{"compound": "cuprite (Cu2O)", "method": "PET-OMat-S+D3(BJ) (machine-learned potential)", "average volume per atom [A^3/atom]": 13, "observed": "volume 12.97 Å³/atom (diffraction)"}
{"compound": "fcc Li", "method": "PET-OMAD-S (machine-learned potential)", "average volume per atom [A^3/atom]": 20, "observed": "volume 21.35 Å³/atom (diffraction)"}